With BEEF-vdW, we obtain for α-MoTe2 (-3% biaxial strain in the (0001) plane, other dimensions held) a calculated smallest direct gap of 1.119 eV. Experiment gives unstrained MoTe2 (P63/mmc) a smallest direct gap of 1.06 eV (spectroscopic ellipsometry).

With r2SCAN, we obtain for YSeF (space group P63/mmc) a lattice constant a of 3.979 Å, a lattice constant c of 8.002 Å, a density of 5.656 g/cm³ and a mean distance to the nearest neighbour of 2.547 Å.

Calculations on tetragonal ZrSn2 (space group No. 140) with r2SCAN (remark: without LO-TO splitting) yield a highest zone-center phonon frequency of 244 cm-1.

With LDA, we obtain for rhombohedral Zr3SeS5 (space group No. 146) (+1% biaxial strain in the (0001) plane) an energy relative to the unstrained cell of 2.224 meV/atom and a mean in-plane stress, positive in tension of 1.633 GPa.